{"formula": "NaCl-type LiBr", "case": "at 10 GPa", "xc": "DFT (PBE)", "Poisson's ratio (Hill average)": 0.271, "longitudinal speed of sound in a polycrystal [km/s]": 5.068, "transverse speed of sound in a polycrystal [km/s]": 2.841, "elastic Debye temperature [K]": 369.3, "experiment": "LiBr (Fm-3m) at ambient pressure: Poisson's ratio 0.256 (298 K, isotropic value quoted from compiled elastic data), longitudinal speed of sound 3.62 km/s (298 K), transverse speed of sound 2.07 km/s (at 298 K); LiBr (NaCl structure, Fm-3m): Debye temperature 246.8 K (from elastic constants, zero pressure)"}
{"formula": "tetragonal Ge2 Si2 Ta1 W1", "sg": "P4mm, no. 99", "xc": "DFT (r2SCAN)", "Poisson's ratio (Hill average)": 0.169, "longitudinal speed of sound in a polycrystal [km/s]": 6.204, "transverse speed of sound in a polycrystal [km/s]": 3.915, "elastic Debye temperature [K]": 523.2}
{"formula": "Al1 As1", "xc": "DFT (PBEsol)", "Poisson's ratio (Hill average)": 0.269, "Vickers hardness (empirical estimate) [GPa]": 5.976, "longitudinal speed of sound in a polycrystal [km/s]": 5.817, "transverse speed of sound in a polycrystal [km/s]": 3.273, "elastic Debye temperature [K]": 381.8, "experiment": "Poisson's ratio 0.3 (zincblende), Knoop hardness 490 kgf/mm², longitudinal speed of sound 5.7 km/s (approximate, derived from GaAs/Al1 As1 superlattice line frequencies with elastic model, along growth axis, Raman folded acoustic phonons), Debye temperature 417 K (sphalerite)"}
{"formula": "NaCl-type NaI", "xc": "PET-OMAD-S (machine-learned potential)", "Poisson's ratio (Hill average)": 0.262, "longitudinal speed of sound in a polycrystal [km/s]": 2.672, "transverse speed of sound in a polycrystal [km/s]": 1.517, "elastic Debye temperature [K]": 156.7, "experiment": "Poisson's ratio 0.27 (polycrystal, 298 K), longitudinal speed of sound 2.731 km/s (NaCl structure, polycrystal, derived from elastic constants and density, VRH average), transverse speed of sound 1.518 km/s (NaCl structure, polycrystal, derived from elastic constants and density, VRH average), Debye temperature 167.5 K (NaCl structure, 0 K, from elastic constants, low-temperature limit)"}
{"formula": "cubic Ca1 Cl2", "sg": "Fm-3m, no. 225", "xc": "DFT-LDA", "Poisson's ratio (Hill average)": 0.346, "longitudinal speed of sound in a polycrystal [km/s]": 5.250, "transverse speed of sound in a polycrystal [km/s]": 2.550, "elastic Debye temperature [K]": 299.7}
{"formula": "bcc Ta", "xc": "PET-OMAD-S (machine-learned potential)", "Poisson's ratio (Hill average)": 0.431, "longitudinal speed of sound in a polycrystal [km/s]": 3.528, "transverse speed of sound in a polycrystal [km/s]": 1.230, "elastic Debye temperature [K]": 159.9, "experiment": "Poisson's ratio 0.342 (bcc, 298 K), longitudinal speed of sound 4240 m/s (bcc (A2)), transverse speed of sound 2036 m/s (293 K), Debye temperature 228 K (resistivity)"}
{"formula": "A15 Nb3Ir", "xc": "DFT (PBEsol)", "Poisson's ratio (Hill average)": 0.304, "longitudinal speed of sound in a polycrystal [km/s]": 5.740, "transverse speed of sound in a polycrystal [km/s]": 3.049, "elastic Debye temperature [K]": 397.1, "experiment": "Debye temperature 409 K (A15)"}
{"formula": "rock-salt NaF", "sg": "Fm-3m", "xc": "DFT (PBEsol)", "Poisson's ratio (Hill average)": 0.235, "longitudinal speed of sound in a polycrystal [km/s]": 5.747, "transverse speed of sound in a polycrystal [km/s]": 3.383, "elastic Debye temperature [K]": 482.3, "experiment": "Poisson's ratio 0.24 (cubic, polycrystal, 293 K), longitudinal speed of sound 5.66 km/s (rock salt, polycrystal), transverse speed of sound 3.33 km/s (isotropic speed), Debye temperature 492 K (NaCl structure, 298 K, from elastic constants)"}
{"formula": "NiAsS", "sg": "P213", "xc": "DFT (PBEsol)", "Poisson's ratio (Hill average)": 0.277, "longitudinal speed of sound in a polycrystal [km/s]": 5.952, "transverse speed of sound in a polycrystal [km/s]": 3.307, "elastic Debye temperature [K]": 447.4}
{"formula": "Rb", "sg": "Im-3m", "xc": "WC", "remark": "doubtful", "Poisson's ratio (Hill average)": 0.313, "experiment": "Poisson's ratio 0.29 (bcc)"}
{"formula": "ZnTe", "sg": "F-43m", "xc": "DFT (PBEsol)", "Poisson's ratio (Hill average)": 0.293, "longitudinal speed of sound in a polycrystal [km/s]": 3.819, "transverse speed of sound in a polycrystal [km/s]": 2.066, "elastic Debye temperature [K]": 226.2, "experiment": "Poisson's ratio 0.3 (isotropic average of measured elastic constants), longitudinal speed of sound 3.8 km/s (298 K), Debye temperature 226 K (sphalerite, 0 K)"}
{"formula": "fluorite-type SrCl2", "sg": "Fm-3m, no. 225", "case": "at 1.5 GPa", "xc": "DFT-LDA", "Poisson's ratio (Hill average)": 0.344, "longitudinal speed of sound in a polycrystal [km/s]": 4.642, "transverse speed of sound in a polycrystal [km/s]": 2.265, "elastic Debye temperature [K]": 257.8, "experiment": "SrCl2 (fluorite, Fm-3m) at ambient pressure: Poisson's ratio 0.327 (single crystal, 298 K, isotropic Hill average from single-crystal elastic constants, Brillouin scattering), longitudinal speed of sound 4.307 km/s (300 K, Hill average from single-crystal constants, resonance), transverse speed of sound 2.178 km/s (300 K, Hill average from single-crystal constants, resonance), Debye temperature 235.7 K (single crystal, 300 K, from elastic constants, isotropic Hill average from single-crystal elastic constants, ultrasonic pulse)"}